Calculated properties

Calculations on UCu2Ba2Se5 (C2/m, #12) with r²SCAN+rVV10 yield a calculated density of 6.66 g/cm³ and a cohesive energy Ec of 4.78 eV atom⁻¹.
As measured, GeS2 (I-42d) has a volume of 22.88 Å³/atom (diffraction). With PBE, we obtain for GeS2 (C2/m, #12) a V/N of 25 Å3/atom.
Calculations on LiHoO2 (I41/amd) with HSE06 (remark: 4f levels left out) yield a calculated bandgap energy of 5.9 eV.
In experiments on KAuTe (P63/mmc), the volume is 30.36 Å³/atom (diffraction). Calculations on KAuTe (P63/mmc) with r2SCAN yield a V/N of 31 Å3/atom.
When Fe2MnO4 (Fd-3m) is measured, the density is 4.75 g/cm³. With r²SCAN+U+rVV10, we obtain for Fe2MnO4 (Cmcm, #63) a calculated density of 5.47 g/cm³ and an energy relative to competing phases of 70 meV per atom.
Calculations on CrCoO4 (I-4, #82) with r2SCAN yield a maximum magnetic moment on an individual atom of 2.35 Bohr magnetons, a magnetic polarization J of 0.00 T and an E(lowest non-FM order) − E(FM) of -8 meV per magnetic atom.
Calculations on BaSiO3 (Pnma, #62) with r²SCAN+rVV10 yield a shear modulus G of 28 GPa and a modulus of elasticity of 72 GPa.
With r2SCAN, we obtain for La2Co5C3 (P4/mbm) a V/N of 14 Å3/atom.